Computed values

r²SCAN predicts that cubic magnesium dioxide has a net spin moment of 0.0 Bohr magnetons per atom.
r²SCAN gives La2Ni2In (space group Cmmm) a heat of formation of -0.5 eV/atom.
r2SCAN+D4 predicts that Bi2AcO4I (space group P4/mmm) has a heat of formation of -2.1 eV/atom.
r2SCAN+rVV10 predicts that Na3TlI4 (space group Pm-3m) has a heat of formation of -1.2 eV/atom.
HSE (33% exact exchange) defect energies in mass action gives GaAs–GaP alloy (20% GaP) doped with Be to 10^17.23 cm⁻³, grown at 650 °C, anion share 0.57 and a hydrogen partial pressure of 10^−1 bar, with a post-growth anneal at 550 °C a log10 of the hole concentration in cm⁻³ of 17.20, a base-10 logarithm of the compensating charge per cubic centimeter of 12.04 and a dopant supersaturation of -0.813 eV.
PBEsol interface line-up with HSE06 oxide band edges gives TiN on 2.5 nm HfO2 and 0.5 nm SiO2, oxygen plane with 2 N, contact plane with 2 Sc an effective work function of 3.87 eV.
r2SCAN+rVV10 predicts that Mg2GaTaO6 (space group R3) has a net spin moment of 0.0 Bohr magnetons per atom.
Measurements on BeAl2O4 (Pnma) find a band gap of 9.0 eV (approximate value). HSE06 gives beryllium aluminium oxide (BeAl2O4) (space group Fd-3m) a calculated bandgap energy of 8.6 eV.
HSE06 gives sodium lutetium sulfide (NaLuS2) (space group R-3m) a calculated minimum direct band gap of 4.34 eV.
a learned potential, on a structure that the potential relaxed and DFT didn't predicts that Ca2LaPtGe2 (space group Pnma) has a volume after relaxation with a machine-learning interatomic potential instead of DFT of 25.50 Å^3/atom, a MLIP formation energy (MLIP-relaxed structure, no DFT relaxation) of -0.806 eV/atom and a machine-learned force field energy above the hull of competing phases (MLFF-optimised geometry, not optimised by DFT) of 75 meV/atom.
GGA-PBE predicts that CsBa2Au3 (space group Cmcm) has a net spin moment of 0.0 Bohr magnetons per atom.
When Rb2ZrF6 (P-3m1) is measured, the volume is 17.60 Å³/atom (diffraction). r²SCAN gives Rb2ZrF6 (space group Fm-3m) a volume per atom of 19 Å^3/atom.